YAgSi in P-62m, #189 / DFT (r2SCAN) / volume: 20.0 Å^3/atom
RuZn3 in Pm-3m, #221 / DFT (r2SCAN) / volume: 13.3 Å^3/atom; vs experimental value: RuZn3 (I4/mmm): volume 13.80 Å³/atom (293 K, diffraction)